DFT results

hexagonal WMoS<sub>4</sub> in P-6m2, uniaxial strain ∥ [11-20]: -1% by HSE06+D3(BJ) => calculated band-gap energy 1.46 eV [experimental value: unstrained WMoS4 (alloy, P63/mmc): band gap = 1.4 eV (photoluminescence at ambient conditions)]
monoclinic Al<sub>4</sub>NP<sub>2</sub>As in Pm, in the unit cell of Ga<sub>4</sub>NP<sub>2</sub>As by GFN1-xTB (tight binding) => lowest zone-center optical phonon frequency (negative if imaginary) 74.50 cm⁻¹
cubic CaLaAuCu in F-43m by r²SCAN => lowest zone-center optical phonon frequency (negative if imaginary) 52.50 cm⁻¹, electron-phonon coupling parameter 0.538, mean free path of electrons at room temperature 4.619 nm
tetragonal Ti<sub>2</sub>Mo<sub>2</sub>Ru in I4/mmm by rev-vdW-DF2 (remark: doubtful: it includes the strain energy of another functional's geometry) => formation energy -0.43 eV atom⁻¹